Computed values

monoclinic GaNbS2Se2 (space group Pm) by r2SCAN+D3(BJ) => energy of formation -0.78 eV per atom
trigonal BaCa2S3 (space group P-3m1) by PET-OMat-S (machine-learned potential) => energy of formation -2.09 eV per atom
MgSn2Br6 (space group P-31m) by DFT (PBEsol) => energy of formation -1.10 eV per atom
triclinic Al4In2WO12 (space group P1) by TPSS (remark: doubtful: it includes the strain energy of another functional's geometry) => energy of formation -2.39 eV per atom
Li4Mg (space group C2/m) by SevenNet-0 (machine-learned potential) => energy of formation -0.02 eV per atom
orthorhombic GeSiO4 (space group P21212) by MS2 (remark: doubtful: it includes the strain energy of another functional's geometry) => energy of formation -2.23 eV per atom
hexagonal Pd6SiGe2 (space group P-6) by PW91 (remark: doubtful: it includes the strain energy of another functional's geometry) => energy of formation -0.54 eV per atom
alpha-Si3N4 (space group P31c) by PET-OMat-S (machine-learned potential) => energy of formation -1.16 eV per atom [experimental value: formation enthalpy -828.9 kJ/mol, or -1.227 eV/atom (α)]
rhombohedral Ti7C3N4 (space group R3m) by DFT (LDA) (remark: doubtful: it includes the strain energy of another functional's geometry) => energy of formation -1.70 eV per atom
monoclinic NaSn2 (space group C2/m) by MACE-MPA-0 (machine-learned potential) => energy of formation -0.15 eV per atom [experimental value: formation enthalpy -62.75 kJ/mol (298 K, acid solution calorimetry)]
monoclinic LuScY2O6 (space group Cm) by r2SCAN+D3(BJ) (remark: doubtful: it includes the strain energy of another functional's geometry) => energy of formation -3.79 eV per atom
orthorhombic SbSBr (space group Pnma) by PBE+D4 (remark: doubtful: it includes the strain energy of another functional's geometry) => energy of formation -0.62 eV per atom
rhombohedral ZnIn2S4 (space group R3m), sheet, 1 layer by rev-vdW-DF2 => energy of formation -0.61 eV per atom
CdZnMo2O8 (space group P2) by DFT (LDA) => energy of formation -2.23 eV per atom
monoclinic MoIrO4 (space group P21/c) by DFT (PBEsol) => energy of formation -1.41 eV per atom
monoclinic Ga4Al2PN5 (space group C2) by DFT (r2SCAN) => energy of formation -0.73 eV per atom